formula	space group	system	experiment	functional	remark	result
Mg2STe	P3m1	-	-	PBEsol	-	formation enthalpy -1.1 eV atom⁻¹
CrMo$_2$Pt$_6$Zn$_3$	Cmmm	-	-	PBEsol	not the ground state	polycrystalline longitudinal sound velocity 4.848 km s⁻¹; polycrystalline shear wave velocity 2.610 km s⁻¹; θ$_D$^el 358.0 K
Cs$_4$Cu$_4$Te$_3$Se	Cm	-4.5% axial strain in the [100] direction	-	PBEsol	-	minimum optical phonon frequency ω$_{min}$ at the Γ point (imaginary modes negative) 15.22 cm⁻¹; average electronic part of the relative permittivity 4.862; polarization-averaged long-wavelength refractive index 2.205
InGa$_3$P$_2$Sb$_2$	P3m1	-	-	PET-OMat-S (machine-learned potential)	-	V/N 27 Å3/atom
Cu5AuIn2	I4/mmm	-	-	PBEsol	-	V/N 14 Å3/atom
chalcopyrite CdSnAs$_2$	I$\bar{4}$2d	+2% axial strain in the [110] direction	-	r2SCAN	-	average strain perpendicular to the loading direction -0.595 %
BI3	P63/m	-	-	TM	-	calculated min. direct gap 3.067 eV
ZrVBr$_6$	P$\bar{3}$1m	at 3 GPa	-	PBEsol+SOC	-	maximum local spin moment 2.313 μ_B; magnitude of the largest atomic orbital magnetic moment 0.003 μ_B
VPb$_2$Br$_6$	C2/m	-	-	PBEsol+SOC	-	maximum local spin moment 2.582 μ_B; magnitude of the largest atomic orbital magnetic moment 0.043 μ_B
delta′-NbN	P63/mmc	-1.6% uniaxial strain along [0001]	unstrained NbN (fcc, Fm-3m): resistivity = 78 μΩ cm; unstrained NbN (phase not stated): resistivity = 58 μΩ cm, electron–phonon coupling constant = 0.95 (femtosecond pump-probe reflectivity)	r2SCAN	-	minimum optical phonon frequency ω$_{min}$ at the Γ point (imaginary modes negative) 177.9 cm⁻¹; ab-plane electron-phonon resistivity at room temperature 17.32 uOhm cm; phonon-limited electrical resistivity ρ$_c$ at room temperature 13.65 uOhm cm; electron-phonon coupling constant λ 0.190; electronic mean free path ℓ at room temperature 15.65 nm
BaTiF$_6$	Cmme	keeping the BaZrF$_6$ lattice	-	PBEsol	-	calculated min. direct gap 4.028 eV
TiSiO$_4$	P6$_3$mc	-	-	HSE06	-	calculated electronic band gap 5.8 eV
Pb$_2$AuI$_7$	P$\bar{1}$	-	-	LDA	doubtful	harmonic mean of the directional hole effective masses 1.606 m0
TiNbGaC	P63mc	-	-	PET-MAD-S 1.6 (machine-learned potential)	-	bulk modulus B$_0$ 158 GPa
SnIn$_2$Te$_4$	R$\bar{3}$m	-	-	HSE06	-	calculated electronic band gap 0.0 eV
Mg$_2$Cd$_3$Se$_3$Te$_2$	R3m	-	-	HSE06	-	unit-cell edge length a 4.423 Å; c-axis lattice parameter 54.02 Å; mass per unit volume 4.779 g/cc; average nearest-neighbor distance ⟨d$_{NN}$⟩ 2.662 Å; shortest Te–neighbor distance in the first coordination shell 2.751 Å; distance from Te to its farthest first-shell neighbor 2.831 Å
zinc-blende CdSe	-	-3% axial strain in the [110] direction	unstrained CdSe (P63mc): volume = 28.05 Å³/atom (diffraction)	PBEsol	-	V/N 28 Å3/atom
ScAgGa	P$\bar{6}$m2	+0.75% axial strain in the [1$\bar{1}$00] direction	-	HSE06	-	V/N 19 Å3/atom
V2Ru3	I4/mmm	-	-	AM05	-	formation enthalpy -0.1 eV atom⁻¹
pyrochlore Sc2Si2O7	Fd-3m	at 4 GPa	-	r2SCAN	-	calculated electronic band gap 4.4 eV
TaVMoS$_6$	P3m1	-	-	HSE06+D3(BJ)	-	magnetization M 0.1 μB/atom
Al$_4$N$_3$P	Cm	-	-	HSE06	-	calculated electronic band gap 1.3 eV
ZrSe$_3$	P2$_1$/m	-2% axial strain in the [010] direction	unstrained ZrSe3 (P21/m): volume = 23.89 Å³/atom (diffraction)	GFN1-xTB (tight binding)	-	V/N 22 Å3/atom
α-NbPd$_3$	-	shear strain of +5.4% between the [110] and [001] directions	-	PET-MAD-S 1.6 (machine-learned potential)	-	minimum optical phonon frequency ω$_{min}$ at the Γ point (imaginary modes negative) 134.0 cm⁻¹
CaIrSn	P4/nmm	-	-	optB86b-vdW	-	electronic DOS in a window of about ±0.2 eV centered on the Fermi energy 0.489 states/eV per atom
zinc-blende CdS	F$\bar{4}$3m	-	band gap = 2.4 eV (zincblende, 300 K, direct)	vdW-DF-cx	-	calculated min. direct gap 1.018 eV
SrAl2P2	P63/mmc	-	-	HSE06	-	calculated electronic band gap 0.7 eV
PtIn4	Pm-3m	-	-	PBEsol	-	formation enthalpy -0.1 eV atom⁻¹
Pt$_2$Cu$_3$	R$\bar{3}$m	biaxial ε$_∥$ = +1.2%, (0001) plane	-	PBEsol	-	minimum optical phonon frequency ω$_{min}$ at the Γ point (imaginary modes negative) 48.93 cm⁻¹
SrYCuSe$_3$	Cmcm	-	-	LDA	doubtful: it includes the strain energy of another functional's geometry	formation enthalpy -1.6 eV atom⁻¹
ScNi$_5$	F$\bar{4}$3m	-	-	LDA	-	electronic DOS in a window of about ±0.2 eV centered on the Fermi energy 1.357 states/eV per atom
MgBe$_5$S$_2$Te$_4$	P3m1	+3% axial strain in the [0001] direction	-	HSE06	-	calculated min. direct gap 1.553 eV; E(ε) − E(0) 7.651 meV per atom; stress along the uniaxial loading direction (positive for tension) 3.835 GPa